Calculated properties

[r2SCAN] ScMnH8 in #81, ISPIN = 1: volume = 6 Å³/atom
[PBE] Ba2CaWO6 in I4/m: formation energy = -2.8 eV/atom
[r2SCAN] Ag3NbTe4 in #215: net magnetic moment = 0.0 μB/atom
[r²SCAN+rVV10] MnFeRuSi in #216: volume = 12 Å³/atom
[DD-r²SCANH with spin-orbit coupling] LaI3 in Cmcm: theoretical band gap = 3.0 eV; vs expt.: band gap 3.3 eV
[r2SCAN] Sm2Sb3Te in #99: formation energy = -1.1 eV/atom
[r²SCAN+rVV10] TiP2O6 in #148: net magnetic moment = 0.0 μB/atom
[HSE06] Gd4C2NF in #166: band gap by HSE06 = 0.16 eV
[a learned potential, on a structure that the potential relaxed and DFT didn't] HfBrCl in Pnma: volume by a learned potential, on a structure that it relaxed and DFT didn't = 23.62 Å³ per atom, formation energy by a learned potential, on a structure that it relaxed and DFT didn't = -1.553 eV per atom, energy above rivals by a learned potential, on a structure that it relaxed and DFT didn't = 62 meV per atom
[r2SCAN] GdAl2C2 in #164: density = 6.00 g/cm³, energy above competing phases = 9 meV/atom, cohesive energy = 5.68 eV/atom, states at Fermi level = 0.22 per eV per atom
[r2SCAN] CoB4 (cobalt tetraboride) in #58: formation energy = 0.0 eV/atom
[r2SCAN] LiCu2VO4 in Pmn21: volume = 11 Å³/atom
[r2SCAN] B2 TiCo, ISPIN = 1: volume = 13 Å³/atom
[r2SCAN] Rb3SbTe4 in #217: volume = 43 Å³/atom
[HSE06] LaCrOSe2 in #62: theoretical least direct gap = 1.74 eV
[PBEsol, fully quasi-harmonic] tetragonal lanthanum oxyfluoride in #129: mean linear thermal expansion at 300 K in the full quasi-harmonic approximation by PBEsol = 15.4 10⁻⁶/K